Calculated properties

crystal & space group & system & functional & remark & result & measured \\
\hline
Ti4Si2CN & P-3m1 & - & HSE12s & without LO-TO splitting & top zone-centre optical mode 681 cm⁻¹ & - \\
gallium vanadate & No. 1 & - & PET-MAD-S 1.6+D3(BJ) (machine-learned potential) & without LO-TO splitting & top zone-centre optical mode 1088 cm⁻¹ & - \\
Zn2GeTe4 & No. 121 & - & PBEsol+D3(BJ) & doubtful: it includes the strain energy of another functional's geometry & ΔH_f -0.12 eV per atom & - \\
TiNb2Al & No. 131 & at the lattice parameters of TiNb2Sn & DFT-PBEsol & - & DOS within ~0.2 eV of E_F 1.484 states/eV per atom & - \\
tin disulfide & - & atomically thin sheet, in-plane strain: +2.4%, biaxial & DFT-r2SCAN & - & conduction band minimum below the vacuum level 5.28 eV & - \\
Ba2ZrBiO6 & P21/c & - & SevenNet-l3i5 (machine-learned potential) & doubtful & volume 16.3 Å^3/atom & - \\
Mg2MnIBr5 & No. 8 & ferromagnetic & rVV10 & - & maximum atom-resolved spin moment 4.494 Bohr magnetons & - \\
beta-indium monoselenide & No. 194 & +1% (0001) biaxial strain & r2SCAN+D4 & - & computed energy band gap 0.68 eV & unstrained InSe (P63/mmc): band gap = 1.28 eV \\
CdPbBiSb & I212121 & - & DFT-PBEsol & - & ΔH_f 0.15 eV per atom & - \\
CoNi4Cu3 & No. 10 & - & PBEsol+DMFT & - & largest long-lived d-shell local moment in the paramagnetic state 1.176 Bohr magnetons; largest instantaneous d-electron local moment 1.681 Bohr magnetons; ratio of the quasiparticle effective mass to the band mass 2.517 & - \\
Ga3PBi2 & No. 123 & at the lattice parameters of In3PBi2 & DFT-r2SCAN & - & mean nearest-neighbour distance 2.992 Å; mean radius of the first coordination shell around the gallium site 3.343 Å & - \\
lithium hexafluoroantimonate & No. 225 & - & DFT-PBEsol & - & B_0 33 GPa & - \\
In2CS & No. 122 & uniaxial strain ε = +1.5% along [110] & DFT-PBEsol & - & directionally averaged hole effective mass (harmonic mean) 0.165 m_0; optical transition energy (median) 4.334 eV; total energy per atom referenced to zero strain 1.344 meV atom⁻¹; applied uniaxial stress (σ > 0 for tension) 1.446 GPa & - \\
Fe2Pt3Cu2 & No. 12 & - & DFT-PBEsol & - & DOS within ~0.2 eV of E_F 0.696 states/eV per atom; degree of spin polarisation around E_F -41.46 %; maximum atom-resolved spin moment 2.833 Bohr magnetons & - \\
I3F & No. 36 & - & rev-vdW-DF2 & - & ΔH_f -0.75 eV per atom & - \\
lithium hexafluoromolybdate(IV) & No. 149 & - & MACE-MPA-0 (machine-learned potential) & without LO-TO splitting & top zone-centre optical mode 551 cm⁻¹ & - \\